{"formula": "BaSrMoO4", "sg": "I4mm", "xc": "DFT (r2SCAN)", "density of states within about 0.4 eV of the Fermi level [states/eV per atom]": 0.348}
{"formula": "orthorhombic NbTiSi4", "sg": "Amm2, #38", "xc": "DFT (r2SCAN)", "density of states within about 0.2 eV of the Fermi level [states/eV per atom]": 0.387}
{"formula": "triclinic WHfO4(100) slab", "sg": "P-1, #2", "case": "10.0 Å film", "xc": "DFT (LDA)", "ionization energy [eV]": 3.65}
{"formula": "orthorhombic MoWSi4", "sg": "Pmmn, #59", "xc": "PET-OMat-S (machine-learned potential)", "shear modulus (Hill average) [GPa]": 159.8, "Young's modulus (Hill average) [GPa]": 382.1}
{"formula": "Ga2SeS", "sg": "P-3m1", "case": "sheet, 4 layers", "xc": "MACE-MPA-0+D3(BJ) (machine-learned potential)", "cleavage energy [J/m²]": 0.37}
{"formula": "tetragonal Zn2GeO4 (zinc germanate)", "sg": "I-42d, #122", "case": "(110) facet, 7.6 Å film", "xc": "DFT (PBEsol)", "electron affinity [eV]": 5.25}
{"formula": "rhombohedral Bi3SbI12", "sg": "R3, #146", "xc": "PBE+D3(BJ)", "computed band gap [eV]": 2.15}
{"formula": "triclinic InAlGa2Y2N6", "sg": "P1, #1", "case": "neutral nitrogen vacancy (V_N) (site 6 of 6), 36-atom cell, from the pure elements", "xc": "PET-OMat-S (machine-learned potential)", "formation energy [eV]": 2.15}
{"formula": "HfTi2N3", "sg": "P2/m", "case": "neutral N vacancy (site 3 of 4), 24-atom cell", "xc": "DFT (PBE)", "mean outward shift of the defect site's first shell of neighbours [Å]": 0.077, "largest shift of a host atom [Å]": 0.097}
{"formula": "orthorhombic Hg3Cd2SeTe4", "sg": "Imm2, #44", "xc": "MACE-MPA-0 (machine-learned potential)", "shear modulus (Hill average) [GPa]": 13.18, "Young's modulus (Hill average) [GPa]": 35.18, "Poisson's ratio (Hill average)": 0.335, "longitudinal speed of sound in a polycrystal [km/s]": 2.840, "transverse speed of sound in a polycrystal [km/s]": 1.416, "elastic Debye temperature [K]": 143.5}
{"formula": "L11 CoPt", "sg": "R-3m, #166", "xc": "DFT (PBEsol)", "magnetic moment [μB per atom]": 1.09, "experimental value": "CoPt (P4/mmm): net moment 1.2 μB/atom"}
{"formula": "trigonal Se (selenium)", "sg": "P3121, #152", "case": "neutral vacancy (V_Se), 27-atom cell, from the pure elements", "xc": "PBE+U", "remark": "doubtful: it includes the strain energy of another functional's geometry", "formation energy [eV]": 0.94}
{"formula": "hexagonal Ge3Si3N8", "sg": "P-6, #174", "case": "neutral interstitial nitrogen (N_i), 28-atom cell", "xc": "DFT (LDA)", "largest shift of a host atom [Å]": 0.458}
{"formula": "trigonal MoW2", "sg": "P-3m1, #164", "xc": "PET-OMAD-S (machine-learned potential)", "volume [Å³ per atom]": 15.6}
{"formula": "monoclinic MoW2S5Se", "sg": "Cm, #8", "case": "sheet, 2 layers", "xc": "HSEsol", "remark": "doubtful", "ionization energy [eV]": 5.97}
{"formula": "monoclinic NaSbO2 (sodium antimonite)", "sg": "C2/c, #15", "xc": "DFT (PBEsol)", "transverse speed of sound in a polycrystal [km/s]": 2.193, "elastic Debye temperature [K]": 293.5}